First-principles data

Crystal & Symmetry & System & Method & Calculated band gap [eV] & observed \\
\hline
anatase-type NOTa & - & - & LDA & 1.41 & NOTa (P21/c): band gap 2.4 eV (powder, diffuse reflectance) \\
Al$_2$CuGa$_3$O$_8$ & R3m, #160 & - & PBEsol & 0.00 & - \\
AgAu$_2$Hf$_3$Zn$_6$ & Immm, #71 & - & r2SCAN & 0.00 & - \\
Mg$_5$S$_3$Te$_2$ & I$\bar{4}$m2, #119 & - & r2SCAN & 2.59 & - \\
triclinic In$_{2}$AlGaTe$_{6}$ & P1 & - & PBEsol & 0.70 & - \\
BaBiO$_6$Sb & P312, #149 & at the lattice parameters of BaBiAsO$_6$ & HSE06 & 3.90 & - \\
PtSe$_6$SnZr & Cm, #8 & - & HSE06+D3(BJ) & 1.06 & - \\
InGa2PSb2 & I-4m2 & - & PBEsol & 0.00 & - \\
post-perovskite magnesium metagermanate & Cmcm, #63 & - & HSE06 & 4.74 & MgGeO3 (Pbca): optical gap 5.68 eV (polycrystal, 295 K, diffuse reflectance) \\
Cu$_2$LaLuO$_2$Se$_2$ & P4mm, #99 & - & HSE06 & 2.13 & - \\
AgLaSi & I4$_1$md, #109 & under biaxial strain of -2.4% in the (001) plane & HSE06 & 0.00 & - \\
C54 titanium disilicide & Fddd, #70 & under biaxial strain of -0.8% in the (100) plane & HSEsol & 0.00 & unstrained TiSi2 (face-centred orthorhombic, Fddd): band gap 0 eV (a metal, no gap) \\
Mg$_6$Te$_8$Zr & Fm$\bar{3}$m, #225 & - & HSE06 & 0.85 & - \\
tetragonal scheelite bismuth orthovanadate & I4$_1$/a, #88 & +2% strain along the [001] axis, no transverse cell relaxation & WC & 2.15 & - \\
HgS$_3$Zn$_2$ & Cm, #8 & - & r2SCAN & 1.13 & - \\
A15 niobium stannide & Pm$\bar{3}$n, #223 & - & HSE12 & 0.00 & band gap 0 eV (A15, a metal, no gap) \\